Calculated properties

Hf1 Nb1 O4 (P$\bar{4}$m2, #115), -1% [001] uniaxial strain; PBEsol; atomic volume 10.5 Å³ per atom
Si1 Sn1 (I$\bar{4}$m2, #119), at a pressure of 6 GPa; r2SCAN; atomic volume 20.1 Å³ per atom
Si (C2/m, #12), biaxial ε$_{∥}$ = +1.6%, (001) plane; PET-OMat-S (machine-learned potential); atomic volume 21.7 Å³ per atom [measured: unstrained Si (Fd-3m): volume 20.02 Å³/atom (diffraction)]
In2 N1 P1 (Pmn2$_{1}$, #31); r2SCAN; atomic volume 20.1 Å³ per atom
Hg2 Na1 (Fd$\bar{3}$m, #227), at a pressure of 2.5 GPa; PBEsol; atomic volume 23.6 Å³ per atom [measured: Hg2 Na1 (P6/mmm) at ambient pressure: volume 23.58 Å³/atom (diffraction)]
C3 Si2 Ta1 (P3m1, #156), biaxial ε$_{∥}$ = +0.5%, (11$\bar{2}$0) plane; MACE-MPA-0 (machine-learned potential); atomic volume 11.9 Å³ per atom
Cd1 Mg1 S2 (P3m1, #156); PBE; atomic volume 24.6 Å³ per atom
Nb1 Se4 W1 (P$\bar{3}$m1, #164), biaxial ε$_{∥}$ = -0.8%, (0001) plane; r²SCAN+D3(BJ); atomic volume 21.0 Å³ per atom
Nb1 O5 V1 (Pmn2$_{1}$, #31), -3% [010] uniaxial strain; PBE; atomic volume 13.2 Å³ per atom
Au3 Co2 Fe2 (I4mm, #107); PBE; atomic volume 14.4 Å³ per atom
Si2Sb2O (I4/mmm); MACE-MPA-0 (machine-learned potential); atomic volume 27.3 Å³ per atom
Hf2TiMoN4 (R3m), +1.5% biaxial strain in the (11-20) plane; PET-OMAD-S (machine-learned potential); atomic volume 10.7 Å³ per atom
Hf1 N4 Zr3 (C2/m, #12), +2.4% [010] uniaxial strain; SevenNet-0 (machine-learned potential); atomic volume 12.2 Å³ per atom
Ni2 Pd1 Sn1 (Fm$\bar{3}$m, #225); r²SCAN+rVV10; atomic volume 13.6 Å³ per atom
Ge1 Mg2 O6 Sn1 (Cm, #8); PBEsol; atomic volume 11.8 Å³ per atom
ThAu (Cmcm); PBEsol; atomic volume 25.1 Å³ per atom